Calculated properties

When GaAl2As2Bi (I-4m2) (on the lattice of GaAl2As2Sb) is calculated with LDA, the calculated direct band gap is 0.323 eV. We ran HSE06 on NaBa4CuC2O10 (I-42m) and found that its calculated direct band gap is 3.505 eV. When ZnSc2O4 (Fd-3m) is calculated with revM06, the calculated direct band gap is 6.926 eV. We ran HSE06 on ordered Cd0.2Hg0.8S0.2Se0.8 (Imm2) and found that its calculated direct band gap is 0.251 eV. When Cs4BeSb2 (R-3m) is calculated with LAK, the calculated direct band gap is 1.436 eV. When wurtzite InP (-2.4% biaxial strain in the (11-20) plane, other dimensions held) is calculated with LDA, the calculated direct band gap is 0.657 eV. Measurements on InP (P63mc) find a band gap of 1.42 eV (nanostructure, 300 K, photoluminescence). We ran DD-PBE0+SOC on BaS3 (Aea2) (+2.4% uniaxial strain along [010], other dimensions held) and found that its calculated direct band gap is 2.714 eV. In the lab, BaS3 (P-421m) shows an optical gap of 2.6 eV (give or take 0.1, at room temperature, from a Tauc plot of transmittance, on a polycrystalline film). We ran HSE06 on ordered In0.4Al0.6P (R3m) (on the lattice of In2Al3As5) and found that its calculated direct band gap is 1.907 eV. We ran r2SCAN on B4PAs2Sb (R3m) (-0.5% biaxial strain in the (11-20) plane) and found that its calculated direct band gap is 1.850 eV. We ran HSE03 on CaHg2Zn2Se5 (I-4m2) and found that its calculated direct band gap is 1.252 eV. We ran r2SCANh on Ag2CdSnSTe3 (Cm) (-3% uniaxial strain along [010], other dimensions held) and found that its calculated direct band gap is 0.767 eV. When Cs2ZrCl6 (P-3m1) (+1% uniaxial strain along [1-100]) is calculated with HSE12+SOC, the calculated direct band gap is 5.510 eV, the strain energy Es is 0.188 meV per atom and the tension-positive uniaxial stress is 0.184 GPa. Experiment gives Cs2ZrCl6 (Fm-3m) an optical gap of 4.77 eV (nanostructure, UV-visible absorption onset). When Cu2HgSiS4 (Pc) (+4.5% shear strain between [001] and [010]) is calculated with AM05, the calculated direct band gap is 0.653 eV. When PbZnSeTe (Cc) (on the lattice of CdZnSeTe) is calculated with HSE06, the calculated direct band gap is 1.688 eV. When ordered In0.5Al0.5P0.25As0.75 (P-4m2) (+1% biaxial strain in the (110) plane) is calculated with HSE12, the calculated direct band gap is 1.833 eV, the strain energy Es is 1.615 meV per atom and the mean in-plane stress (negative in compression) is 1.034 GPa. We ran HSE06+D3(BJ) on Zr2SnS2Se4 (P3m1) (-1.2% uniaxial strain along [11-20]) and found that its calculated direct band gap is 1.516 eV, its strain energy Es is 1.349 meV per atom and its tension-positive uniaxial stress is -1.536 GPa. When Zn6SeS5 (P-62m) is calculated with WC (remark: doubtful: the gap is so narrow that the bands may be crossed or inverted), the calculated direct band gap is 0.240 eV. We ran r2SCAN0 on CdAl4As4S (R3m) (+1% biaxial strain in the (10-10) plane, other dimensions held) and found that its calculated direct band gap is 3.160 eV. We ran r2SCAN on BeCu2Cl4 (I-42m) and found that its calculated direct band gap is 2.586 eV. When tetragonal BaO2 (I4/mmm) (-3% biaxial strain in the (110) plane) is calculated with HSE06, the calculated direct band gap is 3.724 eV, the strain energy Es is 16.41 meV per atom and the mean in-plane stress (negative in compression) is -5.491 GPa. When BCl3 (P63/m) (at 3 GPa) is calculated with rVV10, the calculated direct band gap is 4.379 eV. We ran evGW0@r2SCAN on CuGa3As2Te2 (P-4m2) and found that its calculated direct band gap is 0.740 eV. We ran PBEsol on K2GaH5 (P4/mmm) and found that its calculated direct band gap is 1.394 eV. When GaAlB2P4 (Pm) (-0.8% biaxial strain in the (100) plane) is calculated with r2SCAN, the calculated direct band gap is 0.862 eV. We ran DD-PBE0 on ordered In0.75Al0.25P (R3m) (+2.25% shear strain between [11-20] and [0001]) and found that its calculated direct band gap is 1.711 eV. Experimentally, In0.75Al0.25P (alloy, P63mc) has a band gap of 2.05 eV (nanostructure, 300 K, cathodoluminescence). When MgScNO (P4/mmm) is calculated with HSE06, the calculated direct band gap is 1.999 eV. We ran HSEsol on GaBP2 (P-4m2) (+1.6% uniaxial strain along [100], other dimensions held) and found that its calculated direct band gap is 1.297 eV. We ran GW (G0W0 from HSE06) on AgGaGeSe4 (I-4) (+2.4% uniaxial strain along [100], other dimensions held) and found that its calculated direct band gap is 2.525 eV. In the lab, unstrained Ag0.5Ga0.5Ge0.5Se2 (alloy, I-42d) shows a band gap of 1.85 eV (optical absorption). We ran DD-r2SCANH on BaCdTiSe4 (P4/nbm) and found that its calculated direct band gap is 3.386 eV. When ordered In0.4Ga0.2Al0.4P (I-4m2) is calculated with TPSSh, the calculated direct band gap is 2.143 eV. We ran LDA on cubic double perovskite Sr2AlNbO6 and found that its calculated direct band gap is 2.993 eV. When MgB2C2 (Pnnm) is calculated with LDA, the calculated direct band gap is 1.736 eV.